First-principles data

MS-PBEl gives BaMg2AgSi in Fmm2 a mean atomic volume of 25.5 Å³/atom. hybrid DFT (HSE06) gives V2Ru3Zn in P4/mmm an electronic DOS in a window of about ±0.4 eV centered on the Fermi energy of 0.384 states/eV per atom. LMBJ gives a neutral H interstitial defect (H_i) in post-perovskite NaZnF3 in Cmcm (30-atom cell) a calculated width of the largest electronic gap close to E_F of 5.811 eV and a calculated highest occupied to lowest unoccupied eigenvalue gap of 0.875 eV. SOGGA11 gives InGa4As2Sb3 in R3m an electronic DOS in a window of about ±0.4 eV centered on the Fermi energy of 0.042 states/eV per atom. hybrid DFT (HSE06) gives TiMoSeTe3 in C2/m (remark: doubtful: it includes the strain energy of another functional's geometry) a ΔH_f of -0.58 eV atom⁻¹. HISS predicts that the (100) facet of PtIn5 in I4/mcm (3.5 Å film) (remark: doubtful: it includes the strain energy of another functional's geometry) has an E_surf of 0.67 J/m². HISS gives Ge4Sn2SeTe5 in Cm (remark: doubtful: the cells may differ in a second way, such as a distortion that only some of them made, so their differences needn't come from the stated change) an electron effective mass of 0.26 m₀. DFT (PBEsol) gives In4GaBAs6 in Pm a reflectance at 589 nm of 39.93 %, a n at 589 nm of 3.969, an optical extinction coefficient at a wavelength of 589 nm of 1.319, a n at 193 nm of 1.054 and an optical extinction coefficient at a wavelength of 193 nm of 2.422. hybrid DFT (HSE06) predicts that Zn2Si2PSb2As in C2 has a calculated energy gap of 1.10 eV. DFT-LDA gives BaScCuSe3 in Cmcm (remark: doubtful: it includes the strain energy of another functional's geometry) a ΔH_f of -1.53 eV atom⁻¹. optB88-vdW gives Ti3VMoC5 in Cm an electronic DOS in a window of about ±0.4 eV centered on the Fermi energy of 0.378 states/eV per atom. BEEF-vdW predicts that TaNb2Mo3 in Cmmm has an electronic DOS in a window of about ±0.4 eV centered on the Fermi energy of 0.774 states/eV per atom. DFT (PBEsol) predicts that MoPt2SiGe2 in Pmc21 has a Debye temperature (elastic) of 360.5 K. r²SCAN+D3(BJ)-ATM predicts that the (110) facet of chalcopyrite CuBSe2 (5.6 Å film) has a CBM depth below vacuum of 4.51 eV. DFT (PBEsol) predicts that the (101) facet of MgLa2N2 in I4/mmm (10.8 Å film) has an electronic DOS in a window of about ±0.2 eV centered on the Fermi energy of 0.510 states/eV per atom. hybrid DFT (HSE06) gives a neutral native As interstitial (As_i) in Ga3NPAs in P3m1 (36-atom cell) a calculated width of the largest electronic gap close to E_F of 0.325 eV and a calculated highest occupied to lowest unoccupied eigenvalue gap of 0.000 eV. DFT (r2SCAN) gives La2Pd4Sb3As in P-4m2 a lattice parameter a of 4.654 angstrom and a length of lattice vector c of 10.25 angstrom. DFT (r2SCAN) gives a Ge substitutional on Si (Ge_Si) (3-fold site) in Yb3Si5 in P31m (1 in 15) (remark: doubtful) a substitutional energy of 0.10 eV. SOGGA predicts that the (101) facet of V2MoRu3 in P4/mmm (11.1 Å film) has an electronic DOS in a window of about ±0.2 eV centered on the Fermi energy of 0.791 states/eV per atom, a spin polarization P close to the Fermi level of 13.55 % and a highest spin moment of any atom of 1.304 μB. MACE-MPA-0 (machine-learned potential) predicts that the (010) facet of SnGe4Si in Cm (6.1 Å film, hydrogen-capped) has a surface energy referenced to the bulk and molecular H2 of 0.297 J/m². DFT (PBEsol) gives L12 Fe3Ga in Pm-3m an electronic DOS in a window of about ±0.4 eV centered on the Fermi energy of 0.676 states/eV per atom, a spin polarization P close to the Fermi level of -14.37 % and a highest spin moment of any atom of 2.345 μB. In the lab, Fe3Ga (Fm-3m) shows an ordered moment of 1.7 μB (for Fe). DFT (PBEsol) gives a Hf substitutional on Ti (Hf_Ti) (site 1 of 7) in Ti13Nb3 in Amm2 (1 in 26) an electronic DOS in a window of about ±0.4 eV centered on the Fermi energy of 1.437 states/eV per atom. r²SCAN+rVV10 predicts that Pt3NiCu4 in Amm2 has an electronic DOS in a window of about ±0.4 eV centered on the Fermi energy of 0.772 states/eV per atom, a spin polarization P close to the Fermi level of -30.72 % and a highest spin moment of any atom of 0.693 μB. DFT (PBEsol) predicts that Rb2SrZn2SeS3 in Cm has a mean atomic volume of 26.5 Å³/atom. SOGGA11 gives a neutral N-on-Sn antisite (N_Sn) in Fe2CoSnN in P4/mmm (30-atom cell) an electronic DOS in a window of about ±0.4 eV centered on the Fermi energy of 1.068 states/eV per atom, a spin polarization P close to the Fermi level of -13.63 %, a total magnetization of the cell of 15.55 μB and a highest spin moment of any atom of 1.275 μB. DFT (r2SCAN) gives Sc2In2GaN5 in R-3m a lattice parameter a of 3.208 angstrom and a length of lattice vector c of 38.61 angstrom. DFT (PBEsol) gives Ba3Hf2MnO9 in P-3m1 a highest spin moment of any atom of 2.507 μB. HISS predicts that the (010) surface of PdCu5Zn6 in Cmmm (5.7 Å film) has a calculated energy gap of 0.00 eV. r²SCAN+rVV10 gives Pb substituting for As (site 2 of 2) in monoclinic As2Se3 in P21/c (1 in 16) (remark: doubtful) a substitutional energy of 0.09 eV. hybrid DFT (HSE06) predicts that Sr4Cu4Sc3AlN4 in I4mm has an electronic DOS in a window of about ±0.4 eV centered on the Fermi energy of 0.212 states/eV per atom and a SrCuAlN–SrCuScN mixing energy (P4/nmm endmembers as reference) of 0.205 meV per atom. PBEsol+SOC predicts that a Ce substitutional on La (Ce_La) in BaLa2ZnS5 in I4/mcm (1 in 8) has a total magnetization of the cell of 0.908 μB, a highest spin moment of any atom of 0.790 μB and a magnitude of the largest atomic orbital magnetic moment of 0.750 μB. hybrid DFT (HSE06) gives Ti4CuAg5 in Amm2 a calculated energy gap of 0.00 eV.